{"formula": "Sc2Ir4PtAlB2", "sg": "P4/mbm", "xc": "r²SCAN", "calculated band gap [eV]": 0.0}
{"formula": "Zn7Be7Se10S4", "sg": "Fdd2", "xc": "HSE", "calculated band gap [eV]": 3.6}
{"formula": "FeGa3O6", "sg": "P-6m2", "xc": "HSE", "calculated band gap [eV]": 3.1, "experiment": "Ga1.5Fe0.5O3 (alloy, C2/m): band gap = 2.78 eV (film, doped, optical transmission)"}
{"formula": "HgIn2GeAs4", "sg": "I-42m", "xc": "HSEsol", "calculated band gap [eV]": 0.0}
{"formula": "Cs10Rb2TiPb5Sn3S4", "sg": "P1", "xc": "r²SCAN+rVV10", "calculated band gap [eV]": 0.9}
{"formula": "MnGaSi", "sg": "Pnma", "xc": "HSE", "calculated band gap [eV]": 1.8}
{"formula": "Au2VSb", "sg": "Pmmn", "xc": "r²SCAN+rVV10", "calculated band gap [eV]": 0.0}
{"formula": "CoV2O5", "sg": "C2/c", "xc": "r²SCAN+U", "calculated band gap [eV]": 0.8}
{"formula": "MoNi3As3", "sg": "P63mc", "xc": "r²SCAN+rVV10", "calculated band gap [eV]": 0.0}
{"formula": "HgNi8O9", "sg": "R-3m", "xc": "r²SCAN+U", "calculated band gap [eV]": 0.9}
{"formula": "InZr3F13", "sg": "R-3m", "xc": "r²SCAN+rVV10", "calculated band gap [eV]": 3.3}
{"formula": "InGe3N5", "sg": "Cc", "xc": "r²SCAN", "calculated band gap [eV]": 1.7}
{"formula": "pyrochlore aluminum fluoride", "xc": "DD-r²SCANH", "calculated band gap [eV]": 15.6, "experiment": "AlF3 (R-3c): band gap = 11.0 eV (approximate value)"}
{"formula": "K2CoO3", "sg": "Cmcm", "xc": "r²SCAN+U", "calculated band gap [eV]": 1.9}
{"formula": "NaAgF2", "sg": "P3m1", "xc": "HSE", "calculated band gap [eV]": 3.4}
{"formula": "Sr3ZrO5", "sg": "P-4n2", "xc": "r²SCAN", "calculated band gap [eV]": 3.9}
{"formula": "Ga2TiS5", "sg": "C2/m", "xc": "r²SCAN+rVV10", "calculated band gap [eV]": 0.0}
{"formula": "ScSbS3", "sg": "Pnma", "xc": "HSE06+D3", "calculated band gap [eV]": 1.9}
{"formula": "TiMn2 Laves phase", "xc": "r²SCAN", "calculated band gap [eV]": 0.0}
{"formula": "Co3Ni3C", "sg": "P-31m", "xc": "r²SCAN", "calculated band gap [eV]": 0.0}
{"formula": "B5C2", "sg": "Pnma", "xc": "HSE", "calculated band gap [eV]": 3.6}
{"formula": "Cs4CuGaPo4", "sg": "I222", "xc": "HSE", "calculated band gap [eV]": 1.7}
{"formula": "YCF7", "sg": "P21", "xc": "r²SCAN+rVV10", "calculated band gap [eV]": 8.1}
{"formula": "molybdenum pentoxide", "sg": "C2/c", "xc": "HSE", "calculated band gap [eV]": 1.2}